DFT results

We ran r2SCAN+U on MnPb2F6 (space group No. 139) and found that its atomic volume is 14 A^3/atom. We ran HSE06 hybrid DFT on AgTmF4 (space group No. 31) (remark: 4f levels left out) and found that its theoretical minimum vertical gap between the valence and conduction bands is 4.46 eV. We ran r2SCAN0 on MgB2O4 (space group C2) and found that its formation energy is -2.8 eV atom⁻¹. When LuOCl (space group No. 166) (start: r²SCAN) is calculated with G0W0 from r2SCAN, the minimum over k of Ec(k) − Ev(k) in r2SCAN-based G0W0 is 7.21 eV and the lowest direct bandgap relative to the fundamental bandgap (one-shot GW from r2SCAN) is 0.18 eV. We ran HSE06 hybrid DFT on AgLuF4 (space group No. 11) and found that its formation energy is -3.2 eV atom⁻¹. We ran r2SCAN+rVV10 on SnMnPd2 (space group No. 225) and found that its atomic volume is 16 A^3/atom. Experimentally, SnMnPd2 (Fm-3m) has a volume of 16.25 Å³/atom (diffraction). We ran DFT (PBE) on SnFeMn2 (space group No. 11) and found that its crystal density is 8.25 g/cc, its ΔE vs. competing phases is 114 meV/atom, its cohesive energy is 3.86 eV atom⁻¹ and its D(EF) is 0.68 per eV per atom. When TiMo8Pt (space group Pmma) is calculated with DFT (PBE), the crystal density is 10.63 g/cc, the ΔE vs. competing phases is 63 meV/atom, the cohesive energy is 6.25 eV atom⁻¹ and the D(EF) is 0.93 per eV per atom.